Calculated properties

PBE+D3(BJ) predicts that Sn2ZnO3 (P21/m) has a volume of 17 Å³/atom.
PET-OMAD-S (machine-learned potential) predicts that In4AlGaP6 (P1) has a volume of 24 Å³/atom.
r2SCAN meta-GGA predicts that Cd3S2Se (Cm) has a volume of 27 Å³/atom.
r2SCAN meta-GGA predicts that beta-GaN has a volume of 11 Å³/atom. Experimentally, GaN (P63mc) has a volume of 11.52 Å³/atom (diffraction).
DFT (PBE) gives CuCrAsBr (R3m) a volume of 21 Å³/atom.
DFT (PBE) gives β-N<sub>4</sub>Sn<sub>3</sub> (P6<sub>3</sub>/m, no. 176) a volume of 17 Å³/atom.
r2SCAN meta-GGA predicts that Al<sub>4</sub>CuMo (I4/mmm, no. 139) has a volume of 18 Å³/atom.
SevenNet-0 (machine-learned potential) predicts that Ge2Sb2Se2Te3 (Cm) has a volume of 31 Å³/atom.
DFT (PBEsol) predicts that Cs3SnPb2Br9 (P-3m1) has a volume of 40 Å³/atom.
DFT (PBE) predicts that CoNi<sub>2</sub>Si<sub>6</sub> (Immm, no. 71) has a volume of 13 Å³/atom.
DFT (PBE) gives matlockite-type BaClF (P4/nmm, no. 129) a volume of 24 Å³/atom. In experiments on it, the volume is 23.56 Å³/atom (diffraction).
DFT (PBEsol) predicts that In<sub>3</sub>P<sub>2</sub>Sb (Pm, no. 6) has a volume of 28 Å³/atom.